First-principles data

formula	symmetry	case	method	result	observed
GdBiTe3	R3m	-	r2SCAN+rVV10	net magnetic moment μ 0.00 μ_B/atom	-
CdAl4Sb4S	Imm2	elements: metals	r²SCAN	minimum anti-site pair energy 0.60 eV	-
TlSe-type InGaTe2	I4/mcm	(310) surface	RPBE	specific surface energy 0.06 J m-2	-
scheelite-type KTcO4	I4_1/a	-	r2SCAN+rVV10	ΔE_f -1.86 eV atom⁻¹	formation enthalpy -1022 kJ/mol (assessed cycle from measured solution and combustion enthalpies)
Ta3Ga2N	P4_132	-	GGA-PBEsol	volume per atom 14.0 A^3/atom	-
luzonite Ga3AlAs4	P-43m	-	HSE	ΔE_f -0.49 eV atom⁻¹	-
Y3Ni4Si4	Immm	-	r²SCAN	average energy of a set of vacancies 1.99 eV	-
BaTiGeSi2O9	Ama2	-	r²SCAN	calculated energy gap 3.68 eV	-
RhW7S16	P1	-	HSE06+D3	calculated energy gap 0.00 eV	-
LuTiTaO6	P2_1/c	neutral oxygen vacancy defect (v_O)	r²SCAN	vacancy-induced Δμ_tot 2 μB	-
rhombohedral BiAlO3	-	oxygen self-interstitial (O_i)	the study of a defect (r2SCAN, against HSE06's band edges)	mid-gap defect formation energy in the most favourable chemical-potential limit 3.29 eV; midgap interstitial formation energy E_form relative to the elemental phase 2.19 eV	-
ScAlCO	P63mc	-	HSE	net magnetic moment μ 0.00 μ_B/atom	-
Ti3CrCo2	P-3m1	-	r2SCAN+rVV10	bulk modulus B 117 GPa	-
PbCu2O2	C2/c	-	r²SCAN	ΔE_f -0.79 eV atom⁻¹	-
(012)-oriented Pb5Bi2S8 surface	Cmcm	-	r²SCAN	specific surface energy 0.31 J m-2	-
YWN2	P-1	neutral tungsten vacancy defect (v_W), W-rich limit	r2SCAN+rVV10	formation energy 0.76 eV	-
CdSbI	Cmcm	-	rev-vdW-DF2	ΔE_f -0.26 eV atom⁻¹	-
(010)-oriented Sr2Cr2F10·H2O surface	Cmce	-	r2SCAN+U	specific surface energy 0.77 J m-2	-
K2Pt3Te4	Fmmm	-	r2SCAN+rVV10	ΔE_f -0.63 eV atom⁻¹	-
Ag2BiGa2Al7S16	C2	-	HSE	volume per atom 22.8 A^3/atom	-
(111)-oriented Pb2Te3 surface	C2/c	-	r2SCAN+rVV10	specific surface energy 0.38 J m-2	-
PbMg7Ga16Te16Se16	C2	-	HSEsol	net magnetic moment μ 0.00 μ_B/atom	-
(11-20)-oriented ZnAlSbTe surface	R3m	-	band alignment (HSE06, as a correction to r2SCAN+rVV10)	energy difference E_C − E(H⁺/H₂) at pH 7 (HSE06, vacuum scale) 0.74 eV; band-edge overpotential for oxygen evolution χ(O₂) at pH 7 (HSE06) 0.09 eV; HSE06 limiting driving force for water splitting at pH 7 on the most stable surface 0.09 eV	-
Zr7SnO16	P1	-	r²SCAN	volume per atom 11.4 A^3/atom	-